{"formula": "Pt4RhNi3", "sg": "I4/mmm, no. 139", "xc": "SevenNet-l3i5 (machine-learned potential)", "C44 [GPa]": 111.5, "ν_VRH": 0.344, "polycrystalline longitudinal sound velocity [km/s]": 4.638, "transverse sound velocity vt of the polycrystalline aggregate [km/s]": 2.260, "elastic Debye temperature θD [K]": 314.9}
{"formula": "Ni5Pt3Ge3Si5", "sg": "Cm, no. 8", "xc": "r²SCAN+rVV10", "remark": "doubtful: it includes the strain energy of another functional's geometry", "formation energy per atom [eV/atom]": -0.48}
{"formula": "germanium(II) selenide (GeSe)", "sg": "I4/mmm, no. 139", "xc": "vdW-DF2", "calculated lowest direct bandgap [eV]": 1.209, "experiment": "GeSe (Pnma): smallest direct gap 1.15 eV (single crystal, room-temperature absorption)"}
{"formula": "HfAuAg", "sg": "I4mm", "xc": "HSE", "C44 [GPa]": 64.37}
{"formula": "LiH3N3C3Se3Cl", "sg": "R3m, no. 160", "xc": "HSE", "cell volume per atom [Å3/atom]": 19.1}
{"formula": "Al5P2As3", "sg": "I-4m2", "xc": "PET-MAD-S 1.6 (machine-learned potential)", "bulk modulus [GPa]": 72}
{"formula": "Al4In2P3As3", "sg": "P3m1, no. 156", "xc": "GGA-PBEsol", "hole effective mass mh* harmonically averaged over directions [m₀]": 0.222}
{"formula": "Ta2WS4Se2", "sg": "P-6m2, no. 187", "xc": "HSE06+D3(BJ)", "remark": "doubtful: it includes the strain energy of another functional's geometry", "formation energy per atom [eV/atom]": -1.02}
{"formula": "InTiSc2", "sg": "P4/mmm, no. 123", "xc": "PET-OMat-S (machine-learned potential)", "VRH shear modulus G [GPa]": 38.56, "VRH-averaged elastic modulus E [GPa]": 97.73, "C11 [GPa]": 111.0, "C12 [GPa]": 31.74, "C13 [GPa]": 63.07, "C33 [GPa]": 94.98}
{"formula": "Mg3Sc2Ge", "sg": "Pm, no. 6", "xc": "PET-OMat-S (machine-learned potential)", "formation energy per atom [eV/atom]": -0.17}
{"formula": "SbNiO3", "sg": "Pnma, no. 62", "xc": "OFR2", "remark": "not the ground state", "N(E) within ~0.4 eV of EF [states/eV per atom]": 0.331, "spin polarisation of the electronic states near the Fermi level [%]": 2.24, "highest spin magnetic moment among all atomic sites [μB]": 1.535}
{"formula": "Cu5PtCo", "sg": "Cm, no. 8", "case": "+2% (001) biaxial strain", "xc": "vdW-DF-cx", "calculated E_gap [eV]": 0.00}
{"formula": "Ba4O2TeSe", "sg": "Amm2, no. 38", "case": "in the unit cell of Sr4O2TeSe", "xc": "r²SCAN", "optical absorption threshold at 10 per micron [eV]": 3.513, "spectral reflectance at 589 nm [%]": 17.03, "refractive index at 589 nm": 2.399, "extinction coefficient k at 589 nm": 0.116, "refractive index at 193 nm": 2.020, "extinction coefficient k at 193 nm": 1.377}
{"formula": "NiPt", "sg": "Pmmn, no. 59", "xc": "GGA-PBEsol", "N(E) within ~0.2 eV of EF [states/eV per atom]": 1.522, "spin polarisation of the electronic states near the Fermi level [%]": -56.08, "highest spin magnetic moment among all atomic sites [μB]": 0.733, "magnetocrystalline anisotropy energy (MAE, easy axis positive) [meV per atom]": 0.587, "magnetocrystalline anisotropy energy density (positive for an easy axis) [MJ/m³]": 7.271, "orbital moment of the most magnetic element [μB]": 0.023, "experiment": "Ni0.5Pt0.5 (alloy, Fm-3m): ordered moment 0.28 μB (for Ni, magnetic diffuse neutron scattering)"}
{"formula": "LaYbH2O4", "sg": "Pm", "case": "-2.4% biaxial strain in the (100) plane", "xc": "PET-OMat-S (machine-learned potential)", "energy difference ΔE with respect to the unstrained lattice [meV per atom]": 7.002, "half-trace of the in-plane stress tensor (compression negative) [GPa]": -4.114}
{"formula": "silver tantalate (AgTaO3)", "sg": "C2/m, no. 12", "case": "under 1.5 GPa", "xc": "M08-SO", "calculated E_gap [eV]": 6.18}
{"formula": "Fe2AgSbTe4", "sg": "Aem2, no. 39", "case": "-2.4% (001) biaxial strain", "xc": "r²SCAN", "remark": "doubtful: it relaxed to a cell whose proportions differ from the given one's by over 8%", "magnetic moment [Bohr magnetons per atom]": 0.00}
{"formula": "Ca3Li4In2", "sg": "C2/m", "xc": "vdW-DF", "N(E) within ~0.2 eV of EF [states/eV per atom]": 0.516}
{"formula": "Ti2CN", "sg": "P3m1, no. 156", "xc": "r²SCAN", "cell volume per atom [Å3/atom]": 9.9}
{"formula": "MoZrTi2S8", "sg": "P2/m, no. 10", "case": "-2.25% axial strain in the [100] direction", "xc": "HSE12", "magnetic moment [Bohr magnetons per atom]": 0.17}
{"formula": "Al2NiIr2MnHf2", "sg": "P-4m2, no. 115", "case": "in the unit cell of Ti2MnIr2NiAl2", "xc": "PET-OMat-S (machine-learned potential)", "VRH shear modulus G [GPa]": 96.44, "VRH-averaged elastic modulus E [GPa]": 260.1, "C11 [GPa]": 427.9, "C12 [GPa]": 192.6, "C13 [GPa]": 238.3, "C33 [GPa]": 377.3}
{"formula": "GaZnCr2", "sg": "I4/mmm, no. 139", "xc": "GGA-PBEsol", "remark": "doubtful", "cell volume per atom [Å3/atom]": 13.0}
{"formula": "dibismuth tritelluride (Bi2Te3)", "sg": "Fdd2, no. 43", "case": "+2% (100) biaxial strain", "xc": "PET-OMat-S (machine-learned potential)", "remark": "doubtful: it relaxed to a cell whose proportions differ from the given one's by over 8%", "cell volume per atom [Å3/atom]": 40.2, "experiment": "unstrained Bi2Te3 (R-3m): volume 33.95 Å³/atom (diffraction)"}
{"formula": "Au8Li", "sg": "I4/mmm", "case": "on the lattice of Pt8Li", "xc": "r²SCAN", "N(E) within ~0.2 eV of EF [states/eV per atom]": 0.233, "VRH shear modulus G [GPa]": 49.75, "VRH-averaged elastic modulus E [GPa]": 141.1, "C11 [GPa]": 383.5, "C12 [GPa]": 214.2, "C13 [GPa]": 266.0}
{"formula": "Pt5Rh", "sg": "P4/mmm, no. 123", "case": "(001) in-plane biaxial strain of +4.5%, no out-of-plane cell relaxation", "xc": "r²SCAN", "N(E) within ~0.2 eV of EF [states/eV per atom]": 1.984, "half-trace of the in-plane stress tensor (compression negative) [GPa]": 19.85}
{"formula": "PdSrO3", "sg": "P6_3/mmc, no. 194", "xc": "M11", "calculated E_gap [eV]": 8.41}
{"formula": "carbon diselenide (CSe2)", "sg": "P4_2/mnm, no. 136", "case": "P = 2 GPa, starting from P41212", "xc": "HSE06+D3", "calculated E_gap [eV]": 2.21}
{"formula": "Pt7MnSi2", "sg": "I4/mmm, no. 139", "case": "under uniaxial strain of -3% in the [001] direction, other dimensions fixed", "xc": "GGA-PBEsol", "mean distance to the closest neighbouring atom [Å]": 2.474, "minimum distance from Mn to its nearest neighbors [Å]": 2.737, "largest Mn–ligand distance in the first coordination shell [Å]": 2.779}
{"formula": "C10H6F6N2O2", "sg": "P-1", "case": "at 6 GPa", "xc": "HSE06+D3(BJ)", "remark": "doubtful: the cell isn't fully relaxed", "cell volume per atom [Å3/atom]": 8.2, "experiment": "C10H6F6N2O2 (P-1) at ambient pressure: volume 10.64 Å³/atom (294 K, diffraction)"}
{"formula": "plutonium(III) oxysulfide (Pu2O2S)", "sg": "P-3m1, no. 164", "case": "+0.8% axial strain in the [0001] direction", "xc": "GGA-PBEsol", "⟨ε⊥⟩ [%]": -0.217}
{"formula": "PtNb2Zr3", "sg": "Cmmm, no. 65", "xc": "SevenNet-l3i5 (machine-learned potential)", "bulk modulus [GPa]": 130}
{"formula": "TiAl3-type Pt3V", "case": "(001) in-plane biaxial strain of +2.4%, no out-of-plane cell relaxation", "xc": "SevenNet-0 (machine-learned potential)", "energy difference ΔE with respect to the unstrained lattice [meV per atom]": 27.90, "half-trace of the in-plane stress tensor (compression negative) [GPa]": 11.57}